Computed values

## MgZnO2 (magnesium zinc oxide) [P3m1, #156], -0.5% biaxial strain in the (0001) plane
HSE06@PBE results
calculated smallest direct gap: 3.298 eV
experimental value: MgZnO2 (alloy, P63mc): band gap 4.5 eV (film)